Task: estimate the r²SCAN result for rhombohedral NaGeAs [R3m, #160].
Answer: me* 0.26 m_0

Q: What does optPBE-vdW give for monoclinic Cs₂SrPb₂Se₄ [C2/m, #12] (-1.5% (001) biaxial strain)?
A: The energy relative to the unstrained structure is 2.243 meV atom⁻¹ and the mean in-plane normal stress in the tension-positive convention is -0.623 GPa.

Task: estimate the r²SCAN result for rhombohedral Rb₃ScAl₂Sb₃H₃ [R3, #146].
Answer: formation energy per atom -0.51 eV atom⁻¹

Q: What does GGA-PBEsol give for tetragonal Mg₅ZnO₆ [P4̄m2, #115] (external pressure of 1.5 GPa) (remark: without LO-TO splitting)?
A: The highest Γ-point phonon frequency is 707 1/cm.

Q: What does HSE give for cubic BaZrO3 [Pm-3m] (-2% uniaxial strain along [001])?
A: The computed minimum direct band gap is 4.844 eV.
Experimentally, unstrained BaZrO3 (cubic perovskite, Pm-3m) has a smallest direct gap of 5.3 eV (Γ-Γ).

Q: What does PET-OMat-S (machine-learned potential) give for tetragonal Y₃ScPt₄ [P4/mmm, #123]?
A: The elastic stiffness constant C44 is 37.33 GPa, the νH is 0.342, the polycrystalline P-wave velocity is 3.920 km/s, the shear sound speed (polycrystalline) is 1.922 km/s and the elastic-constant Debye temperature TD is 234.6 K.

Q: What does r²SCAN give for trigonal KPtO₆I [P312, #149] (-0.75% (112̄0) biaxial strain)?
A: The average volume per atom is 15.4 A^3/atom.

Task: estimate the LDA result for orthorhombic PdTeSe [Pmn2₁, #31].
Answer: average volume per atom 22.0 A^3/atom

Task: estimate the WC result for tetragonal Y₂BiO₂ [I4/mmm, #139] (+2.4% (100) biaxial strain).
Answer: DOS within ~0.2 eV of EF 0.125 states/eV per atom

Q: What does GGA-PBEsol give for BeCd3Te4 [Pmm2] (remark: without LO-TO splitting)?
A: The highest Γ-point phonon frequency is 430 1/cm.

Q: What does GGA-PBEsol give for tetragonal Mo₂WAl [P4/mmm, #123]?
A: The elastic stiffness constant C13 is 200.3 GPa, the elastic stiffness constant C33 is 324.6 GPa, the elastic stiffness constant C44 is 91.75 GPa, the νH is 0.344, the polycrystalline P-wave velocity is 5.607 km/s and the shear sound speed (polycrystalline) is 2.738 km/s.

Q: What does WC give for monoclinic Au₁₀InSn [C2/m, #12]?
A: The DOS within ~0.4 eV of EF is 0.312 states/eV per atom.

Q: What does WC give for orthorhombic BiInSb₂Te₆ [Imm2, #44]?
A: The average volume per atom is 31.8 A^3/atom.

Task: estimate the GGA-PBEsol result for cubic Ba₂TlNbO₆ [Fm3̄m, #225].
Answer: compression modulus 141 GPa

Q: What does MACE-MPA-0 (machine-learned potential) give for SrCuAgSiSSe3 [P1] (on the lattice of SrCuAgGeSSe3) (remark: without LO-TO splitting)?
A: The highest Γ-point phonon frequency is 429 1/cm.

Q: What does GGA-PBEsol give for hexagonal InZrAg [P6₃/mmc, #194] (using the MgZrAg cell parameters)?
A: The c-axis resistivity–mean free path product is 5.074 10⁻¹⁶ Ω m².

Task: estimate the HSE12s result for C40 tantalum digermanide (external pressure of 15 GPa).
Answer: DOS within ~0.2 eV of EF 0.304 states/eV per atom

Q: What does GGA-PBEsol give for tetragonal In₂Ga₃N₅ [I4̄m2, #119] (remark: without LO-TO splitting)?
A: The highest Γ-point phonon frequency is 653 1/cm.

Q: What does GGA-PBEsol give for orthorhombic Ti₃InO [Cmmm, #65]?
A: The ρ(300 K) is 57.4 micro-ohm cm.

Task: estimate the GGA-PBEsol result for trigonal ScGaN₂ [P3m1, #156] (-1.5% [11̄00] uniaxial strain) (remark: without LO-TO splitting).
Answer: highest Γ-point phonon frequency 623 1/cm

Task: estimate the GGA-PBEsol result for Be4IrGa [F-43m].
Answer: average volume per atom 9.5 A^3/atom

Task: estimate the r²SCAN result for tetragonal SrMg₂Y [P4/mmm, #123].
Answer: ab-plane electron-phonon resistivity at 300 K 38.34 micro-ohm cm, phonon-induced electrical resistivity in the c direction at 300 K 78.97 micro-ohm cm, electron-phonon coupling constant λ 0.468 and 300 K electron mean free path 3.913 nm

Task: estimate the evGW0@r2SCAN result for trigonal MgHg₂Zn₃S₆ [P3m1, #156].
Answer: computed electronic band gap 1.94 eV

Task: estimate the rev-vdW-DF2 result for cubic Ba₂YPdO₆ [Fm3̄m, #225] (remark: doubtful: it includes the strain energy of another functional's geometry).
Answer: formation energy per atom -2.43 eV atom⁻¹

Task: estimate the PET-MAD-S 1.6 (machine-learned potential) result for monoclinic Cu₂Ga₂TeS₃ [C2, #5].
Answer: formation energy per atom -0.61 eV atom⁻¹

Q: What does r²SCAN give for tetragonal FeNi₃ [I4/mmm, #139]?
A: The average volume per atom is 10.8 A^3/atom.
Experiment gives FeNi3 (Pm-3m) a volume of 11.14 Å³/atom (diffraction).

Task: estimate the r2SCAN+D3(BJ) result for monoclinic La₄Se₃SCl₄ [Pm, #6] (-1.2% (001) biaxial strain).
Answer: average high-frequency dielectric constant 6.193 and n_avg (long-wavelength limit, mean over directions) 2.489

Q: What does r²SCAN give for cubic ScNi₄Cu [F4̄3m, #216] (external pressure of 2 GPa)?
A: The DOS within ~0.2 eV of EF is 0.992 states/eV per atom.

Q: What does AM05 give for CsRbSc2O4 [P-6m2]?
A: The average volume per atom is 15.2 A^3/atom.

Task: estimate the SOGGA result for half-Heusler NaCdAs.
Answer: polycrystalline P-wave velocity 3.979 km/s, shear sound speed (polycrystalline) 2.261 km/s and elastic-constant Debye temperature TD 264.0 K

Q: What does SevenNet-0 (machine-learned potential) give for La2FeAlO6 [I4/m] (+1.5% biaxial strain in the (001) plane) (remark: not the ground state)?
A: The min. optical phonon freq. at Γ (imag. as negative) is -118.1 1/cm.

Task: estimate the GGA-PBEsol result for tetragonal Si₅C₃Ge₂ [I4̄m2, #119].
Answer: min. optical phonon freq. at Γ (imag. as negative) 68.36 1/cm